Simulation summary

Task: estimate the RPA on RPBE's orbitals, for r2SCAN+rVV10's lowest face result for HgGeSe (Imm2).
Answer: surface energy γ (RPA) 0.25 J m-2

Q: What does DFT-r2SCAN give for Cd24Zn7TiO32 (Cm)?
A: The E_f is -1.36 eV per atom.

Task: estimate the DFT-HSE06 result for ordered CuIn0.75Al0.25Se2 (P1).
Answer: theoretical band-gap energy 1.08 eV
Experimentally, CuIn0.75Al0.25Se2 (alloy, I-42d) has a band gap of 1.2 eV (film, optical transmission).

Q: What does r2SCANh give for ThOTe (P4/nmm)?
A: The magnetization M is 0.00 μB per atom.

Q: What does DFT-r2SCAN give for Nd2Pd5Ge2 (P4/mmm) (remark: 4f moments left out)?
A: The magnetization M is 0.00 μB per atom.

Q: What does r2SCAN+rVV10 give for ordered Sr0.0625Ca0.9375Bi2O4 (C2/m)?
A: The ρ is 7.33 g/cm³, the formation energy with respect to competing phases is 28 meV atom⁻¹ and the atomisation energy per atom is 4.56 eV per atom.

Task: estimate the the study of doping limits (r2SCAN, against HSE06's band edges) result for KInS2 (P6_3/mmc).
Answer: n-type doping limit below the CBM 0.56 eV and p-type Fermi level limit above Ev 0.61 eV

Q: What does DFT (LDA) give for the (21-32) CaGa5 surface (P6/mmm)?
A: The E_surf is 0.63 J m-2.